SevenNet-0 (machine-learned potential) predicts that Ba2 Cd1 H6 [P3̄m1, #164] has a bulk modulus B of 39 GPa.

PET-OMAD-S (machine-learned potential) predicts that Sr4BiAs [Cmcm] has a bulk modulus B of 28 GPa.

PET-OMAD-S (machine-learned potential) gives HgZn3Se2Te2 [Cm] a bulk modulus B of 51 GPa.

MACE-MPA-0 (machine-learned potential) predicts that C2 Ga2 Ta1 V3 [P3m1, #156] has a bulk modulus B of 187 GPa.

PET-OMat-S (machine-learned potential) predicts that Ge1 Mn5 [P3̄m1, #164] has a bulk modulus B of 142 GPa.

DFT-PBEsol predicts that Ca1 Ge1 La2 N1 [P4/mmm, #123] has a bulk modulus B of 74 GPa.

DFT-PBEsol gives TaAuCo [P63/mmc] a bulk modulus B of 234 GPa.

DFT-PBEsol gives La2 Ru1 Se1 [P4/mmm, #123] a bulk modulus B of 75 GPa.

DFT-PBEsol predicts that Ni1 Si1 Zr1 [P6₃mc, #186] has a bulk modulus B of 168 GPa.

MACE-MPA-0 (machine-learned potential) predicts that KCaIrH6 [F-43m] has a bulk modulus B of 43 GPa.

PET-OMat-S (machine-learned potential) gives ordered Mg₀.₂₅Hg₀.₅Zn₀.₂₅Se₀.₂₅Te₀.₇₅ [Cm, #8] a bulk modulus B of 37 GPa.

PET-OMat-S (machine-learned potential) predicts that CuAsS [P-3m1] has a bulk modulus B of 69 GPa.

DFT-PBEsol predicts that Ba1 Sc1 Sn1 [P4/nmm, #129] has a bulk modulus B of 36 GPa.

DFT (LDA) gives zinc-blende MgSe [F-43m] a bulk modulus B of 51 GPa. Measurements on MgSe (Fm-3m) find a bulk modulus of 62.8 GPa (powder, energy-dispersive X-ray diffraction under pressure).

SevenNet-0 (machine-learned potential) gives AgAuSn8 [C222] a bulk modulus B of 47 GPa.

PET-OMAD-S (machine-learned potential) gives ordered Ba₀.₅Sr₀.₅CdZn [P3̄m1, #164] a bulk modulus B of 33 GPa.

DFT-PBEsol predicts that In2 Ir1 Zn1 [P6₃/mmc, #194] has a bulk modulus B of 129 GPa.

DFT (LDA) gives ordered InP₀.₇₅Sb₀.₂₅ [Pmm2, #25] a bulk modulus B of 63 GPa.

PET-MAD-S 1.6 (machine-learned potential) gives ordered TaPTe₀.₇₅Se₀.₂₅ [C2, #5] a bulk modulus B of 92 GPa.

DFT-PBEsol gives LaAuGa2Al4 [P4/mmm] a bulk modulus B of 90 GPa.

DFT-PBEsol gives Br1 H2 K3 [P3̄m1, #164] a bulk modulus B of 14 GPa.

DFT-PBEsol gives Ca2Hf3ZrIr4 [C222] a bulk modulus B of 131 GPa.

DFT (r2SCAN) gives Sc4GaN5 [Immm] a bulk modulus B of 214 GPa.

Stillinger-Weber (force field) predicts that ordered HgS₀.₇₅Te₀.₂₅ [Cm, #8] has a bulk modulus B of 60 GPa.

PET-OMAD-S (machine-learned potential) predicts that delta′-niobium(III) nitride [P6₃/mmc, #194] has a bulk modulus B of 294 GPa. When NbN (hexagonal epsilon, P63/mmc) is measured, the bulk modulus is 373 GPa (ceramic, 300 K, ultrasonic measurements).

PET-MAD-S 1.6 (machine-learned potential) gives Ag1 Al3 Cu1 La1 [P6̄m2, #187] a bulk modulus B of 85 GPa.

hybrid DFT (HSE06) gives Ag1 Ga2 Sc1 [P4/mmm, #123] a bulk modulus B of 85 GPa.

PET-OMAD-S (machine-learned potential) gives Y6Zn4GaSn [C2/m] a bulk modulus B of 62 GPa.

DFT-PBEsol gives Li1 Pd1 Rh1 Zn1 [F4̄3m, #216] a bulk modulus B of 143 GPa.

PET-OMat-S (machine-learned potential) predicts that Ta3 W5 [Cmmm, #65] has a bulk modulus B of 253 GPa.

SevenNet-l3i5 (machine-learned potential) predicts that Be2 Cd3 S1 Se4 [R3m, #160] has a bulk modulus B of 48 GPa.

DFT-PBEsol predicts that diiron triselenide [R3̄c, #167] has a bulk modulus B of 134 GPa.